With PBE+D3(BJ), we obtain for VW<sub>3</sub>S<sub>4</sub>Se<sub>4</sub> (P-6m2) a volume per atom of 18.3 A^3/atom.
With DFT (PBEsol), we obtain for W<sub>2</sub>CuTi (R3m) (using the TiCuAl<sub>2</sub> cell parameters) a density of states N(E) averaged over approximately E<sub>F</sub> ± 0.2 eV of 1.148 states/eV per atom, a direction-averaged ω<sub>p</sub> of 4.072 eV, an in-plane Drude plasma frequency of 4.635 eV, a bare c-axis plasma frequency ω<sub>p</sub>,c of 2.604 eV, a product of resistivity and electron mean free path, averaged over directions of 9.807 10⁻¹⁶ Ω m² and a basal-plane ρλ of 7.753 10⁻¹⁶ Ω m².
With DFT (PBE), we obtain for MoW<sub>2</sub>O<sub>9</sub> (Cmmm) (uniaxial [001] strain of -0.8%) (remark: doubtful: the gap is so narrow that the bands may be inverted) an effective mass of electrons of 0.23 m_0.
With MACE-MPA-0+D3(BJ) (machine-learned potential), we obtain for Cr<sub>2</sub>MoSi<sub>6</sub> (C222) (under biaxial strain of +0.5% in the (010) plane) a strain energy E<sub>s</sub> of 1.047 meV/atom and an average in-plane normal stress (+ tensile, − compressive) of 2.710 GPa.
Calculations on K<sub>2</sub>SnO<sub>3</sub> (potassium stannate) (Pnma) (under biaxial strain of +4.5% in the (100) plane) with DFT (PBE) yield a calculated bandgap energy of 2.27 eV.
Calculations on ordered In<sub>0.5</sub>Ga<sub>0.25</sub>Al<sub>0.25</sub>N (I-4) with r2SCAN meta-GGA yield a unit-cell parameter a of 4.743 Å, a c-axis lattice parameter of 9.278 Å, a ρ of 6.083 g/cm^3 and a mean nearest-neighbor separation of 1.971 Å.
Calculations on ScLiTe<sub>4</sub> (P2<sub>1</sub>/c) with HSE06 hybrid DFT yield a calculated bandgap energy of 0.63 eV.
With DFT (PBE), we obtain for Pb<sub>2</sub>Mn<sub>2</sub>Ca (I4/mmm) (↑↓↑↓ spin stacking of (001) planes) a total magnetic moment per atom of 0.00 μ_B/atom.
Experiment gives Ge0.25Si0.75 (diamond-type random alloy, Fd-3m) a highest zone-centre phonon of 502 cm⁻¹ (film, 300 K, Raman scattering). Calculations on ordered Ge<sub>0.25</sub>Si<sub>0.75</sub> (Fmm2) (uniaxial [001] strain of -0.5%) with DFT (PBEsol) (remark: without LO-TO splitting) yield a maximum zone-center phonon frequency (no LO-TO splitting) of 501 cm^-1.
Calculations on ordered Sn<sub>0.5</sub>Ge<sub>1.5</sub>SiN<sub>4</sub> (Imm2) with DFT (PBEsol) yield a directionally averaged hole effective mass (harmonic mean) of 0.911 m_0.
With DFT (PBEsol), we obtain for HfZr3O8 (P-42m) (-1% biaxial strain in the (001) plane) a unit-cell parameter a of 5.010 Å, a c-axis lattice parameter of 5.188 Å, a ρ of 7.398 g/cm^3, a mean nearest-neighbor separation of 2.057 Å, a shortest bond length from Zr to its first coordination sphere of 2.065 Å and a relative change in the (001) interplanar spacing of 0.462 %.
Calculations on W2TiRuO8 (Pm) with DFT (PBE) yield a shortest bond length from W to its first coordination sphere of 1.854 Å and a maximum first-shell W–neighbour separation r<sub>max</sub> of 2.081 Å.
Calculations on ordered W<sub>0.75</sub>Mo<sub>0.25</sub>Si<sub>2</sub> (P2/m) (under biaxial strain of -3% in the (010) plane) with DFT (PBEsol) yield a volume per atom of 12.7 A^3/atom.
With PBE+D3(BJ), we obtain for ZrHf<sub>2</sub>Se<sub>6</sub> (P-3m1) (under biaxial strain of -3% in the (0001) plane) a relative change in the (0001) interplanar spacing of 1.158 %.
With MACE-MPA-0 (machine-learned potential), we obtain for ordered HTa<sub>0.5</sub>Nb<sub>0.5</sub>O<sub>3</sub> (R3) a volume per atom of 9.3 A^3/atom.
With DFT (PBEsol), we obtain for AlAgLi<sub>2</sub> (Fm-3m) a ΔE<sub>f</sub> of -0.15 eV per atom.
In the lab, AlGaO3 (alloy, R-3c) shows a band gap of 6.45 eV (film, XPS energy-loss onset). With PBE0@PBE, we obtain for AlGaO<sub>3</sub> (Cm) (under biaxial strain of +1.5% in the (001) plane) a calculated min. direct gap of 5.627 eV.
Calculations on TlAlNP (R3m) with DFT (PBE) yield a calculated bandgap energy of 0.00 eV.
With DFT (PBE), we obtain for MgFeCo<sub>2</sub> (P4/mmm) a volume per atom of 12.7 A^3/atom.
Calculations on Ni<sub>2</sub>Pd<sub>3</sub>PtSi<sub>3</sub> (Amm2) (uniaxial [001] strain of +2%) with optB88-vdW yield a density of states N(E) averaged over approximately E<sub>F</sub> ± 0.2 eV of 0.210 states/eV per atom.
With PET-OMat-S (machine-learned potential), we obtain for PdCoSi<sub>2</sub> (P2<sub>1</sub>) a ΔE<sub>f</sub> of -0.41 eV per atom.
With optB88-vdW, we obtain for OsZrBa<sub>3</sub>O<sub>7</sub> (I4mm) a density of states N(E) averaged over approximately E<sub>F</sub> ± 0.4 eV of 0.293 states/eV per atom and a largest local magnetic moment (spin contribution) of 0.047 Bohr magnetons.
Calculations on SnSb<sub>2</sub>Te<sub>4</sub> (I-4m2) (uniaxial [001] strain of -3%) with DFT (PBEsol) yield a strain energy E<sub>s</sub> of 9.155 meV/atom and a σ (uniaxial, tension positive) of -3.112 GPa.
With LAK, we obtain for WBa<sub>2</sub>TeO<sub>8</sub> (I-4) (remark: doubtful) a directionally averaged hole effective mass (harmonic mean) of 3.803 m_0.